First-principles data

1. zirconium sulfide ZrS₃ (P2₁/m): SCAN mean atomic volume 21.6 Å3/atom
2. Zn2SiO4 (R-3): r²SCAN+D4 lattice parameter along the a axis 13.903 angstrom, c 9.271 angstrom; vs measured: a = 13.94, c = 9.309 Å (willemite, phenacite type)
3. cubic Sc2O3 (Ia-3): rev-vdW-DF2 shear modulus (isotropic average) 82.0 GPa, E_iso 213 GPa, ν (polycrystalline) 0.297, elastic constant C11 274 GPa, elastic constant C12 125 GPa, elastic constant C13 125 GPa; vs measured: shear modulus = 90.5 GPa (on a polycrystal), Young's modulus = 228 GPa (polycrystal, 99.8% dense, ultrasonic pulse-echo), Poisson's ratio = 0.288 (polycrystal, 99.8% dense, ultrasonic pulse-echo)
4. chalcopyrite CuGaTe₂: r2SCAN shear modulus (isotropic average) 28.2 GPa, E_iso 72.1 GPa, ν (polycrystalline) 0.280, elastic constant C11 79.0 GPa, elastic constant C12 42.4 GPa, elastic constant C13 42.5 GPa; vs measured: Young's modulus = 60.4 GPa (chalcopyrite, ultrasound)
5. PbVO₂(SeO₃)F (Pbca): rev-vdW-DF2 E_form -1.81 eV atom⁻¹
6. dolerophanite (Cu₂O(SO₄)): PBE mean atomic volume 12.6 Å3/atom; vs measured: volume = 11.94 Å³/atom (diffraction)
7. Mn₂SiO₄ (Pnma): PBEsol longitudinal velocity of sound 6.56 km/s, transverse sound velocity 3.17 km/s, Debye temperature TD 469 K; vs measured: longitudinal speed of sound = 6.99 km/s (300 K, isotropic average, from elastic constants), transverse speed of sound = 3.634 km/s (300 K, isotropic average, from elastic constants), Debye temperature = 535 K (300 K, from elastic constants)
8. K₂Hg(CN)₄ (Fd3̄m): HSEsol E_form 0.06 eV atom⁻¹; vs measured: formation enthalpy = -32.2 kJ/mol, or -0.0303 eV/atom